DFT results

Pt3TeSSe4 (P3m1) | HSE06+D3(BJ) (remark: doubtful: it relaxed to a cell whose proportions differ from the given one's by over 8%) | formation enthalpy: -0.46 eV/atom
ZnTiSc<sub>2</sub> (#123) | PBEsol | formation enthalpy: -0.13 eV/atom
ZnCd<sub>4</sub>S<sub>4</sub>Te (#44) | GAM | formation enthalpy: -0.50 eV/atom
PdHf (#63) | r2SCAN | formation enthalpy: -0.69 eV/atom; vs experimental value: formation enthalpy -134.8 kJ/mol (high-temperature mixing calorimetry at 1400 K)
La<sub>5</sub>Te (#123) | PET-OMat-S (machine-learned potential) | formation enthalpy: -0.42 eV/atom
InGa2AlN2As2 (Pm) | PET-MAD-S 1.6 (machine-learned potential) | formation enthalpy: -0.28 eV/atom
Nb<sub>2</sub>SnSrO<sub>8</sub> (#12) | SevenNet-0 (machine-learned potential) | formation enthalpy: -2.45 eV/atom
Bi<sub>2</sub>In<sub>2</sub>AuAg (#22) | MS0 | formation enthalpy: -0.03 eV/atom
Ga3Al4P6Sb (R3m) | r2SCAN+rVV10 | formation enthalpy: -0.55 eV/atom
LiAgSc2Se3Te (P1) | r2SCAN | formation enthalpy: -1.30 eV/atom
SnTaMoSe<sub>6</sub> (#156) | LAK (remark: doubtful: it includes the strain energy of another functional's geometry) | formation enthalpy: -0.43 eV/atom
Al<sub>2</sub>In<sub>4</sub>AsP<sub>5</sub> (#156) | SCAN | formation enthalpy: -0.43 eV/atom